Simulation summary

1. monoclinic Sn2BiScSe2S3 [Cm]: OFR2 mh* (harmonic average over directions) 0.365 mₑ
2. cubic Fe2AgS4 [Fd-3m]: SevenNet-0 (machine-learned potential) (remark: not the ground state) min. optical phonon freq. at Γ (imag. as negative) 67.80 cm⁻¹
3. orthorhombic PdPt5B2 [Immm]: HISS N(E) within ~0.2 eV of EF 0.336 states/eV per atom
4. Zr27O49 [P3m1], -0.8% biaxial strain in the (11-20) plane: HSE12 computed lowest direct band-gap energy E_dir 1.046 eV
5. rhombohedral TaWTi3C5 [R3m]: PBEsol ΔHf -0.74 eV atom⁻¹
6. tetragonal As2O2Se [I4/mmm]: r²SCAN N(E) within ~0.2 eV of EF 0.041 states/eV per atom
7. tetragonal Sc3HfZn4 [P4/mmm]: r2SCAN+SOC ΔHf -0.37 eV atom⁻¹
8. Hf4Ni3Co [Pmmm]: PBEsol computed bandgap energy 0.00 eV
9. orthorhombic Al2B3As3Sb2 [Imm2], +3% strain along [010], no Poisson relaxation: r²SCAN N(E) within ~0.2 eV of EF 0.079 states/eV per atom, E_strain 9.260 meV atom⁻¹, uniaxial stress σ (positive in tension) 4.829 GPa
10. tetragonal Ba2FeF6 [I4/mmm]: PBEsol N(E) within ~0.2 eV of EF 0.507 states/eV per atom, spin polarization near EF -100 %, maximum site-projected spin moment 3.626 μ_B; vs measured: ordered moment 3.46 μB (for Fe, 4.2 K)
11. rhombohedral Ga2YB2N5 [R3m]: PBEsol volume 10.2 Å3/atom
12. CsCl-type CdO: optPBE-vdW N(E) within ~0.2 eV of EF 0.417 states/eV per atom, mean carrier speed at the Fermi energy 1.399 10⁵ m/s
13. ScMnCl5 [C2/c], spins 90° spiral: LDA+U (remark: doubtful: it relaxed to a cell whose proportions differ from the given one's by over 8%) magnetization M 0.00 Bohr magnetons per atom
14. orthorhombic RhAgPtNiAl4 [Pmmm]: PBEsol (remark: without LO-TO splitting) maximum zone-center phonon frequency (no LO-TO splitting) 376 cm⁻¹
15. BaAg2As2 [I4/mmm], at 1 GPa: TM volume 22.3 Å3/atom; vs measured: BaAg2As2 (I4/mmm) at ambient pressure: volume 23.02 Å³/atom (295 K, diffraction)
16. tetragonal TaMn2In [P4/mmm], ISPIN = 1: LDA N(E) within ~0.4 eV of EF 1.544 states/eV per atom
17. CoPdO3 [R3c]: LAK N(E) within ~0.2 eV of EF 0.611 states/eV per atom
18. tetragonal Au4In [I4/m]: HISS+SOC computed bandgap energy 0.00 eV
19. rhombohedral NaClF6 [R-3]: r²SCAN lowest photon energy hν with α ≥ 10 μm⁻¹ 3.198 eV, optical reflectivity at a wavelength of 589 nm 13.19 %, refractive index n (λ = 589 nm) 2.141, k at 589 nm 0.000
20. hexagonal CsAcSe2 [P63/mmc]: r²SCAN ΔHf -2.11 eV atom⁻¹
21. monoclinic SrTa2As2O11 [Cm]: PET-MAD-S 1.6 (machine-learned potential) volume 14.6 Å3/atom
22. monoclinic Ga2S3, +3.38% shear, axes [001] and [010]: r2SCAN0 computed bandgap energy 3.95 eV; vs measured: unstrained Ga2S3 (α, monoclinic, Cc): optical gap 3.44 eV
23. orthorhombic Rb2TlAs [Amm2]: CAM-B3LYP computed lowest direct band-gap energy E_dir 2.854 eV
24. orthorhombic KNa4I5 [Immm]: PBEsol electron band mass 0.27 mₑ